How well do first-principles methods describe 6H-perovskite Ba3SmIr2O9?

Volume: calculated: DFT-r2SCAN 14.92 Å³/atom | experiment: 14.98 Å³/atom (diffraction)